Calculated properties

1. CaB$_6$ (calcium hexaboride) (Pm$\bar{3}$m, cubic): AM05 volume 10.1 Å³/atom; vs experiment: volume = 10.17 Å³/atom (diffraction)
2. A15 IrNb$_3$: PBE+D3 volume 16.7 Å³/atom; vs experiment: volume = 16.89 Å³/atom (diffraction)
3. L12 Rh$_3$Ta (Pm$\bar{3}$m, cubic): LAK volume 15.0 Å³/atom; vs experiment: volume = 14.38 Å³/atom (diffraction)
4. Cs2Cd3Te4 (Ibam): PBE+D3 volume 37.8 Å³/atom; vs experiment: volume = 37.08 Å³/atom (diffraction)